Computed values

## SrFeSO2 in P4/mmm
DFT-PBEsol results
theoretical bandgap energy: 0.00 eV

## lead metastannate (PbSnO3) in Amm2, no. 38, (010)-plane biaxial strain: +1.5%
DFT (LDA) results
remark: without LO-TO splitting
highest optical phonon frequency at Γ: 626 cm^-1

## Tl2OsBr6 in Fm-3m, on the lattice of K2OsBr6
MACE-MPA-0 (machine-learned potential) results
remark: without LO-TO splitting
highest optical phonon frequency at Γ: 204 cm^-1

## SrCaSbI in Pmmm
DFT-PBEsol results
lowest zone-center optical phonon frequency (negative if imaginary): 40.99 cm^-1

## sodium niobate (NaNbO3) in R3m, no. 160
MACE-MPA-0 (machine-learned potential) results
E_form: -2.57 eV atom⁻¹
experiment: NaNbO3 (Pbcm): formation enthalpy = -1315.9 kJ/mol (298 K)

## ordered Hf0.25Zr0.5Ti0.25O2 in P-42m, no. 111, ε = +1.5% along [001], all other strain components zero
DFT-PBE results
theoretical smallest direct gap: 3.425 eV

## SnI4 in P-43m
SCAN results
theoretical bandgap energy: 1.18 eV
experiment: SnI4 (Pa-3): optical gap = 2.6 eV (film, UV-vis absorption)

## Cd4ZnTe5 in Imm2
DFT-PBE results
V/N: 34.8 Å³ per atom

## barium strontium iridium oxide (Ba2SrIrO6) in Fm-3m, no. 225, -3% [001] uniaxial strain
DFT-PBE results
remark: not the ground state
N(E) within ~0.2 eV of EF: 0.388 states/eV per atom
spin polarisation in the vicinity of the Fermi level: 24.80 %
maximum local spin moment: 1.180 μ_B

## hcp cobalt, (0001)-plane biaxial strain: +2%
DFT-PBE results
magnetic moment: 1.60 μB/atom
experiment: unstrained Co (P63/mmc): saturation moment per atom = 1.716 μB (saturation value at 0 K)

## silver bismuth oxide (AgBiO2) in P4mm, no. 99, 4.5 GPa
DFT-HSE06 results
theoretical smallest direct gap: 1.444 eV

## V5HfCN5 in P3m1, no. 156, (0001)-plane biaxial strain: -3.6%
DFT-PBE results
V/N: 9.0 Å³ per atom

## Ti-Nb-Co compound Ti3NbCo12 in Cmmm, no. 65, (010)-plane biaxial strain: -0.75%
DFT (LDA) results
N(E) within ~0.4 eV of EF: 1.282 states/eV per atom

## 10H-silicon carbide in P3m1, no. 156, +1% [1-100] uniaxial strain
DFT-r2SCAN results
unit-cell parameter a: 3.099 Å
unit cell dimension c: 25.16 Å
theoretical density: 3.201 g/cc
mean nearest-neighbour distance: 1.888 Å
shortest Si–X distance (X in the first shell): 1.887 Å
longest center-to-vertex distance in the Si coordination polyhedron: 1.897 Å
experiment: unstrained SiC (10H, P3m1): a = 3.08, c = 25.18 Å; unstrained SiC (α, P63mc): density = 3.2 g/cm³ (ceramic, sintered)

## GaAl3O6 in R-3, +2% biaxial strain in the (0001) plane
DFT-PBEsol results
lowest zone-center optical phonon frequency (negative if imaginary): 204.0 cm^-1
mean electronic dielectric constant ε∞: 3.435
n_avg (long-wavelength limit, mean over directions): 1.853
linear birefringence (e-ray index minus o-ray index): 0.003

## Si3Ge5 in Cm, +1.5% biaxial strain in the (001) plane
PBE0 results
theoretical smallest direct gap: 1.365 eV